1. trigonal Cd<sub>3</sub>ZnS<sub>2</sub>Se<sub>2</sub> in P3m1: HSE06@PBE computed largest E<sub>g</sub> near the Fermi energy 1.544 eV, computed E<sub>LUMO</sub> − E<sub>HOMO</sub> 1.544 eV
2. orthorhombic SnGe<sub>3</sub> in Fmm2, arsenic atom occupying a tin lattice site, sublattice concentration 1/8: r²SCAN (remark: doubtful) electronic density of states near the Fermi level (within about 0.4 eV) 0.135 states/eV per atom
3. CdZnSeTe in R3m, (11-20) surface, 8.6 Å film: PBEsol electron affinity 3.99 eV
4. W2NbC3 in Cm: SevenNet-l3i5 (machine-learned potential) V/N 10.8 Å³ per atom
5. 1T-VTe<sub>2</sub>, sheet, thickness of 5 layers: optB86b-vdW E<sub>vac</sub> − E<sub>F</sub> 4.81 eV [measured: VTe2 (P-3m1): work function 4.7 eV (film, 1 layer, (001) face, 300 K, synchrotron photoemission)]
6. α-KBH<sub>4</sub> in F-43m: RPBE+D3 E<sub>form</sub> -0.39 eV per atom [measured: formation enthalpy -227 kJ/mol, or -0.392 eV/atom (cubic, 298 K)]
7. β-Co: PBEsol spin polarisation in the vicinity of the Fermi level -61.58 %, Hill-averaged shear modulus G<sub>H</sub> 120.0 GPa, Young's modulus E in the Hill approximation 309.3 GPa, second-order elastic constant C<sub>11</sub> 341.6 GPa, second-order elastic constant C<sub>44</sub> 167.4 GPa, maximum local spin moment 1.688 μB [measured: Young's modulus 199.7 GPa (β (fcc), 298 K), C11 225 GPa (298 K), C44 92 GPa (298 K); Co (P63/mmc): shear modulus 74.82 GPa (polycrystal, 298 K); Co (cubic close-packed (fcc), nanocrystalline, Fm-3m): ordered moment 1.8 μB (film, 21.6 nm, for Co, 300 K, SQUID magnetometry)]
8. Ca3MgOF6 in Pmn21: SevenNet-0 (machine-learned potential) E<sub>form</sub> -3.59 eV per atom
9. CuSe2 in Pa-3, Fe substituting for Cu, 1 in 8: PBEsol (remark: doubtful) substitution energy E<sub>sub</sub> -0.97 eV
10. monoclinic PtNiAl<sub>2</sub> in P2<sub>1</sub>: PBEsol E<sub>form</sub> -0.85 eV per atom
11. Ti2NbMoAl12 in Pmmm, neutral Al-on-Ti antisite, 32-atom cell: PBEsol average displacement of first-nearest-neighbor atoms away from the defect site 0.031 Å, largest host-atom relaxation distance 0.051 Å
12. monoclinic Hg<sub>2</sub>In<sub>3</sub>GaSe<sub>8</sub> in C2: mBJ effective mass of electrons 0.18 m0
13. hexagonal WSiC<sub>2</sub> in P6<sub>3</sub>mc, (11-20)-oriented surface, film thickness 7.8 Å: PBEsol electronic density of states near the Fermi level (within about 0.2 eV) 0.294 states/eV per atom
14. monoclinic CdHgZn<sub>2</sub>Se<sub>4</sub> in Pm: HSE06 computed bandgap energy 1.07 eV
15. trigonal SnGeSi<sub>2</sub>O<sub>8</sub> in P3: rigid-ion Morse (force field) V/N 19.1 Å³ per atom
16. orthorhombic InI in Cmcm, sheet, thickness of 3 layers: PBE0@PBE electron affinity 2.74 eV